Calculated properties

- Sr2ZrO4 in Pbam, +1% biaxial strain in the (010) plane, other dimensions held: MACE-MPA-0+D3(BJ) (machine-learned potential) strain energy E<sub>s</sub> 2.572 meV/atom, mean in-plane stress σ<sub>∥</sub> (positive = tensile) 2.656 GPa
- LiGaO2 in P63/mmc: PET-MAD-S 1.6 (machine-learned potential) mean atomic volume 11 Å3/atom [experiment: LiGaO2 (Pna21): volume 10.75 Å³/atom (diffraction)]
- Ag<sub>3</sub>NbS<sub>4</sub> in P-43m: DFT-PBE crystal density 4.011 g/cm^3, ⟨d<sub>NN</sub>⟩ 2.424 Å, lattice constant a 6.087 Å, mean bond length between the Ag site and its 4 nearest neighbours 2.554 Å
- PbSn in Pm-3m: DFT-PBE electronic DOS in a window of about ±0.2 eV centered on the Fermi energy 0.638 states/eV per atom, mean magnitude of the group velocity on the Fermi surface 12.18 10⁵ m/s, energy per atom referenced to the I-4m2 structure -32.85 meV/atom
- KSrCO<sub>3</sub>F in P-6m2, under uniaxial strain of +1.5% in the [0001] direction: DFT (LDA) conduction-band effective mass 0.58 m_0
- Al<sub>3</sub>PAs<sub>2</sub> in I-4m2: PET-OMat-S (machine-learned potential) formation enthalpy -0.5 eV/atom
- Ge<sub>2</sub>COS in Cc: DFT-PBE (remark: without LO-TO splitting) highest phonon wavenumber at q = 0 (without LO–TO splitting) 848 cm⁻¹
- WTiS<sub>3</sub>Se in P3m1, at 4.5 GPa: GFN1-xTB (tight binding) electronic DOS in a window of about ±0.2 eV centered on the Fermi energy 0.535 states/eV per atom
- LaTiNSe2 in I212121: DFT-PBEsol theoretical energy band gap 0.0 eV
- ordered AlP<sub>0.5</sub>As<sub>0.25</sub>Sb<sub>0.25</sub> in Pmm2, at 2 GPa: LDA+SOC mean atomic volume 22 Å3/atom
- ordered In<sub>0.5</sub>Ga<sub>0.5</sub>S in P6<sub>3</sub>mc: r2SCAN+rVV10 C<sub>13</sub> 11.37 GPa, C<sub>33</sub> 37.42 GPa, C<sub>44</sub> 10.21 GPa
- ordered Ba<sub>0.5</sub>Sr<sub>0.5</sub>TiO<sub>3</sub> in I4mm, +4.5% shear, axes [001] and [100]: mBJ conduction-band effective mass 1.13 m_0
- PbSrRu<sub>2</sub>O<sub>6</sub> in Fm-3m, at 3 GPa: DFT-PBEsol near-E<sub>F</sub> spin polarization 14.78 %
- wurtzite GaP in P6<sub>3</sub>mc, +5.4% shear, axes [0001] and [11-20]: GW (G0W0@PBEsol) theoretical energy band gap 1.9 eV [experiment: GaP (wurtzite, P63mc): band gap 2.13 eV (nanostructure, 4 K)]
- GaAlBN<sub>3</sub> in P3m1: DFT-PBEsol mean atomic volume 9 Å3/atom
- ordered Ge<sub>0.75</sub>Si<sub>0.25</sub> in R3m, -1.5% equibiaxial strain in (0001): DFT-PBEsol lattice strain Δd/d<sub>0</sub> of the (0001) planes 0.598 %
- B<sub>2</sub>NP in P-6m2: DFT (LDA) (remark: doubtful) G<sub>H</sub> 48.48 GPa, modulus of elasticity (Hill average) 124.7 GPa, C<sub>11</sub> 476.7 GPa, C<sub>12</sub> 242.8 GPa, C<sub>13</sub> 1.64 GPa, C<sub>33</sub> 32.05 GPa
- PbAl2ZrO6 in R32: DFT-PBEsol mean atomic volume 10 Å3/atom
- Hf<sub>2</sub>Zr<sub>2</sub>N<sub>3</sub> in R3m: DFT-PBEsol mean atomic volume 13 Å3/atom
- Sn3TlN in Pm-3m, #221: DFT-PBEsol electronic DOS in a window of about ±0.2 eV centered on the Fermi energy 0.585 states/eV per atom
- MgZnO2 in Pmn21: SevenNet-0 (machine-learned potential) mean atomic volume 12 Å3/atom
- Zn<sub>3</sub>PAs in Cmme: DFT-PBE lattice constant a 8.014 Å, cell length b 8.398 Å, cell parameter along the c axis 5.897 Å, crystal density 5.054 g/cm^3, ⟨d<sub>NN</sub>⟩ 2.492 Å
- InScPCl in P4mm: rev-vdW-DF2 mean atomic volume 26 Å3/atom
- diamond cubic Si in Fd-3m: DFT (r2SCAN) Poisson's ratio (Hill) 0.214, empirical-model Hv 10.37 GPa, longitudinal wave velocity of the polycrystalline aggregate 9.024 km/s, shear sound speed (polycrystalline) 5.444 km/s, elastic Debye temperature θ<sub>D</sub> 658.9 K [experiment: Poisson's ratio 0.28 (298 K), Vickers hardness 1100 kgf/mm², longitudinal speed of sound 8.43 km/s (approximate), transverse speed of sound 5.5 km/s, Debye temperature 650 K (diamond)]
- ScAlO<sub>3</sub> in R32, under biaxial strain of +1.5% in the (10-10) plane, other dimensions fixed: DFT-PBE theoretical energy band gap 4.3 eV
- Na2VNO6 in R32: DFT-PBEsol theoretical energy band gap 2.0 eV
- NbMoS<sub>4</sub> in P-6m2: DFT-PBEsol electronic DOS in a window of about ±0.2 eV centered on the Fermi energy 0.429 states/eV per atom
- ordered Hf<sub>0.5</sub>Zr<sub>0.5</sub>S<sub>2</sub> in P-3m1, under uniaxial strain of -1.5% in the [1-100] direction: DFT-PBEsol theoretical min. direct gap 1.360 eV
- ZrCoP in F-43m: DFT-PBE C<sub>44</sub> 75.79 GPa, Poisson's ratio (Hill) 0.289, longitudinal wave velocity of the polycrystalline aggregate 6.525 km/s, shear sound speed (polycrystalline) 3.554 km/s, elastic Debye temperature θ<sub>D</sub> 474.1 K
- Sm3CoAlS7 in P63: DFT-PBE formation enthalpy -1.9 eV/atom
- ordered KTa<sub>0.5</sub>Nb<sub>0.5</sub>O<sub>3</sub> in Fm-3m, -2.4% equibiaxial strain in (001): hybrid DFT (HSE06) theoretical energy band gap 3.1 eV [experiment: unstrained KTa0.5Nb0.5O3 (alloy): band gap 3.6 eV]
- LaScAl<sub>2</sub>N<sub>4</sub> in R-3m: PET-OMat-S (machine-learned potential) formation enthalpy -1.2 eV/atom